Calculations on AsP (space group No. 198) with DFT-r2SCAN yield a ΔE_f of 0.09 eV atom⁻¹.

Calculations on Sr2LuYAl2Ti2O12 (space group No. 1) with DFT-r2SCAN yield a volume of 10.9 Å³/atom.

With r2SCAN+U, we obtain for double perovskite Ca2FeOsO6 (space group P21/c) a magnetic moment per atom of 0.20 Bohr magnetons per atom.

Calculations on vanadium monoxide (space group No. 59) (double counting: following, bands: pbesol, kelvin: 600) with PBEsol+DMFT at 600 K, paramagnetic yield a paramagnetic DMFT band gap of 2.2 eV, a maximum single-axis long-lived local moment of the paramagnetic phase from DMFT of 2.86 μB and a maximum instantaneous local moment along a single axis (DMFT) of 2.94 μB.

With r2SCAN+DMFT at 600 K with U = 3 eV and a fixed double counting, we obtain for Ni11Ir (space group No. 164) (u: 3.0, double counting: fixed, bands: r2scan, kelvin: 600) a proportion of states on the magnetic ions at the poorer edge of the DMFT band gap, defined as 0 if the gap is absent or set by a broad band of 0.00 %.

Calculations on LuGaO (space group No. 147) with DFT-r2SCAN yield a ΔE_f of -2.30 eV atom⁻¹.

With r2SCAN+U, we obtain for CuCd3Os4O14 (space group No. 5) a calculated direct gap E_g^dir of 0.45 eV.

With a learned potential, Reuss's bound at 300 K, on a structure that the potential relaxed and DFT didn't, we obtain for MgTiO2 (space group P63/mmc) a MLFF Reuss bound on the bulk modulus at T = 300 K of 201.3 GPa.

With r2SCAN+rVV10, we obtain for BaCaSi (space group No. 129) a calculated band gap E_g of 0.16 eV.

With DFT-r2SCAN, we obtain for NiMo6S8 (space group No. 2) a magnetic moment per atom of 0.00 Bohr magnetons per atom.

With DFT-HSE06, we obtain for Sr3La2Sb4 (space group No. 92) a ΔE_f of -1.32 eV atom⁻¹.

Calculations on NbO2F (space group Pc) with DFT-r2SCAN yield a calculated direct gap E_g^dir of 2.69 eV. Experimentally, NbO2F (alloy, Pm-3m) has a band gap of 3.1 eV (diffuse reflectance).

With DFT-HSE06, we obtain for BaSrI4 (space group No. 11) a calculated band gap E_g of 4.32 eV.

Calculations on TaSiO4 (space group P1) with DFT-r2SCAN yield a volumetric mass density of 5.45 g/cm3 and an energy above the convex hull of competing phases of 61 meV atom⁻¹.

Calculations on Y2PtGe (space group No. 11) with DFT-r2SCAN yield a volumetric mass density of 8.10 g/cm3, an energy above the convex hull of competing phases of -15 meV atom⁻¹, a cohesive energy of 5.65 eV atom⁻¹ and a density of states at the Fermi level of 0.18 per eV per atom.

Calculations on BaNdV2O6 (space group No. 123) with DFT-r2SCAN (remark: 4f moments left out; the magnetic order is undecided) yield a largest local moment of 1.09 μB, a μ_0M of 0.00 T and a magnitude of the spin polarization at the Fermi level of 0.00 %.

Calculations on PAt3O4 (space group No. 13) with r2SCAN+rVV10 yield a volume of 22.8 Å³/atom.

With r2SCAN+rVV10, we obtain for Pd5Te3 (space group No. 40) a ΔE_f of -0.35 eV atom⁻¹.

With DFT-r2SCAN, we obtain for Mg8VO9 (space group P-31m) an incompressibility of 169 GPa.

Calculations on FeCrO3 (space group No. 12) (transition: Néel) with HSE06 fit to orders yield a paramagnetic Curie temperature θ_p by energy-mapping analysis with HSE06 of -875 K.

With DFT-HSE06, we obtain for CoPtGa2O6 (space group No. 73) a calculated direct gap E_g^dir of 2.69 eV and a volumetric mass density of 7.85 g/cm3.

Calculations on Sr12Ni4O19 (space group Pmmm) with DFT-r2SCAN yield a volumetric mass density of 5.34 g/cm3, an energy above the convex hull of competing phases of 32 meV atom⁻¹, a cohesive energy of 5.10 eV atom⁻¹ and a density of states at the Fermi level of 0.08 per eV per atom.

With DFT-r2SCAN, we obtain for RbTlBiF6(100) (space group No. 14) a surface energy of 0.16 J/m^2.

With DFT-HSE06, we obtain for Ni2Mo3O8 (space group No. 186) a volume of 10.8 Å³/atom.